DFT results

PBEsol gives calcium magnesium oxide (space group P4/mmm) a volume of 11.7 A^3/atom.
GW (G0W0@PBE) predicts that magnesia (+3% shear, axes [110] and [001]) has a calculated band gap E_g of 7.04 eV. Measurements on unstrained MgO (Fm-3m) find a band gap of 7.8 eV (direct).
PBE predicts that AlB2-type zirconium diboride has a formation energy of -1.02 eV per atom. Experimentally, it has a formation enthalpy of -322.59 kJ/mol (298 K).
EAM (force field) predicts that CsCl-type MoTa (superlattice with a 1 + 1 repeat) has a volume of 16.7 A^3/atom.
GLLB-SC predicts that antifluorite sodium telluride has a directionally averaged hole effective mass (harmonic mean) of 0.850 m₀.
PBEsol gives ZnMgO₂ (space group R3̄m) (under uniaxial strain of +1.6% in the [11̄00] direction) a K_0 of 166 GPa.
r2SCAN predicts that B1 scandium monosulfide (external pressure of 8 GPa) has a volume of 16.5 A^3/atom. Measurements on ScS (Fm-3m) at ambient pressure find a volume of 17.23 Å³/atom (diffraction).
PET-MAD-S 1.6 (machine-learned potential) predicts that SrNaAs (space group P6̄2m) has a formation energy of -1.08 eV per atom.
PBEsol predicts that zinc-blende cadmium sulphide (space group F4̄3m) has a lattice constant a of 5.833 Å, a density of 4.836 g/cm3, a mean nearest-neighbour distance of 2.526 Å and an average nearest-neighbor distance around Cd (CN = 4) of 2.526 Å. As measured, it has a = 5.825 Å (zincblende, 298 K) and a density of 4.82 g/cm³ (cubic).
PBEsol gives CrB-type niobium monoboride (under uniaxial strain of -0.5% in the [010] direction) a longest B bond length in the first coordination shell of 1.878 Å and a strain averaged over the two transverse directions of 0.096 %.
r2SCAN predicts that WC-type zirconium monotelluride (under uniaxial strain of -1.2% in the [0001] direction) has a volume of 24.2 A^3/atom. Experiment gives unstrained ZrTe (P-6m2) a volume of 23.68 Å³/atom (diffraction).
r2SCAN gives NaTl-type lithium aluminide ((001) in-plane biaxial strain of -1%) (remark: doubtful) a bulk resistivity at room temperature of 36.2 μΩ·cm. Experiment gives unstrained LiAl (Fd-3m) a resistivity of 27 μΩ cm (295 K).
PBEsol gives GaAl2N3 (space group I4/mmm) (+3% uniaxial strain along [100]) a volume of 8.9 A^3/atom.
PBEsol predicts that PtRhCu₂ (space group P4mm) has an elastic stiffness constant C13 of 192.0 GPa, an elastic stiffness constant C33 of 239.2 GPa, an elastic stiffness constant C44 of 124.7 GPa, a Drude plasma energy ħω_p averaged over directions of 5.495 eV, an ab-plane unscreened plasma frequency of 5.903 eV and a Drude plasma energy ħω_p along the c axis of 4.572 eV.
PBEsol predicts that Al₃SbAs₂ (space group I4̄m2) has a calculated band gap E_g of 1.08 eV.
PBEsol predicts that gallium(III) arsenide ((001) in-plane biaxial strain of -3%) has a shear modulus (VRH average) of 43.36 GPa, an E_VRH of 110.4 GPa, a strain energy of 16.48 meV per atom, a Poisson's ratio (Hill) of 0.273 and a polycrystalline longitudinal sound velocity of 5.038 km s⁻¹. In the lab, unstrained GaAs (F-43m) shows a shear modulus of 46.6 GPa, a Young's modulus of 116 GPa and a Poisson's ratio of 0.24. In the lab, unstrained GaAs (cubic, F-43m) shows a longitudinal speed of sound of 5.2 km/s.